Simulation summary

Crystal & System & Functional & Volume [Å³ per atom] & experimental value \\
\hline
InAs & at 4.5 gigapascals & GFN1-xTB (tight binding) & 26.2 & InAs (F-43m) at ambient pressure: volume 27.79 Å³/atom (diffraction) \\